DFT results

According to r2SCAN meta-GGA, corundum-type indium sulfide (uniaxially strained by +1% along [11-20], zero transverse strain) has a computed minimum vertical band gap of 1.133 eV. Experimentally, unstrained In2S3 (β, I41/amd) has a smallest direct gap of 2.03 eV (300 K, optical).

According to GW (G0W0@r²SCAN), Sn2Ca3GeF18 in R32, No. 155 has a computed minimum vertical band gap of 10.19 eV and a median energy of optical transitions of 18.74 eV.

According to MS0, Ag6AsPS8 in Pm, No. 6 (fixed Ag6AsPSe8 cell) has a computed minimum vertical band gap of 0.925 eV.

At the rev-vdW-DF2 level, YLuCl2Br4 in C2 (+1.5% biaxial strain in the (001) plane) shows a computed minimum vertical band gap of 3.849 eV.

According to r²SCAN+rVV10, carbon disulfide (CS2) in P42/mnm, No. 136 has a computed minimum vertical band gap of 3.118 eV.

At the PBE0 level, WCl3Br in C2/m, No. 12 (at a pressure of 2 GPa) shows a computed minimum vertical band gap of 1.922 eV.

According to DFT (PBEsol), strontium indate (SrIn2O4) in R-3m, No. 166 (fixed SrBi2O4 cell) has a computed minimum vertical band gap of 0.643 eV. Experiment gives unstrained SrIn2O4 (orthorhombic, Pnma) a band gap of 3.8 eV (powder, UV-vis diffuse reflectance).

At the GW (G0W0@HSE06) level, C20H20S2 in P-1, No. 2 (at a pressure of 1 GPa) shows a computed minimum vertical band gap of 4.625 eV.